First-principles data

GGA-PBEsol gives orthorhombic Ru2IrAg (Pmm2, no. 25) (+0.5% biaxial strain in the (001) plane) a calculated band gap E_g of 0.0 eV.

PBE0@PBE predicts that orthorhombic Ga2InP2As (Imm2, no. 44) has a calculated band gap E_g of 2.2 eV.

GGA-PBE predicts that trigonal Zn2SSe (P3m1, no. 156) (at 0.5 GPa) has a calculated band gap E_g of 1.6 eV.

GGA-PBE predicts that cubic Ba2NaReO6 (Fm-3m, no. 225) has a calculated band gap E_g of 2.0 eV.

optB88-vdW gives cubic hafnium(IV) sulfide (Pa-3, no. 205) a calculated band gap E_g of 0.5 eV. As measured, HfS2 (1T, CdI2-type, P-3m1) has a band gap of 1.99 eV (300 K, optical absorption).

GGA-PBEsol predicts that CrTiVN3 (P-3m1) (on the lattice of CrTiNbN3) has a calculated band gap E_g of 0.0 eV.

r²SCAN predicts that trigonal NbMoN2 (P-3m1, no. 164) (-2% biaxial strain in the (0001) plane) has a calculated band gap E_g of 0.0 eV.

HSE predicts that Cs2VPbCl6 (Fm-3m) (on the lattice of Cs2VPbBr6) (remark: doubtful: the step to a band edge, which was taken from another method's bands, may not hold here) has a calculated band gap E_g of 2.8 eV.

GGA-PBEsol predicts that BSb (F-43m) has a calculated band gap E_g of 0.7 eV.

HSE predicts that MnCl2 (C2/m) has a calculated band gap E_g of 5.0 eV.

r2SCAN0 gives cubic Ba2ZrTiO6 (Fm-3m, no. 225) (at 20 GPa) a calculated band gap E_g of 5.2 eV. In the lab, Ba2ZrTiO6 (alloy, Pm-3m) at ambient pressure shows a band gap of 3.3 eV (diffuse reflectance).

RPBE predicts that SrAu5 (P6/mmm) has a calculated band gap E_g of 0.0 eV.

GW (G₀W₀@PBE) predicts that zinc-blende cadmium(II) sulfide (F-43m, no. 216) has a calculated band gap E_g of 2.0 eV. As measured, CdS (F-43m) has a band gap of 2.42 eV (sphalerite, 298 K).

TASK gives rhombohedral InGaO3 (R3c, no. 161) (-1.6% biaxial strain in the (11-20) plane) a calculated band gap E_g of 3.4 eV. When unstrained InGaO3 (β-Ga2O3 type, C2/m) is measured, the band gap is 3.3 eV (approximate).

HSE predicts that Mg2Cd4Se3Te3 (P3m1) has a calculated band gap E_g of 1.5 eV.

mBJ predicts that cubic hafnium oxysulfide (P2_13, no. 198) has a calculated band gap E_g of 4.1 eV.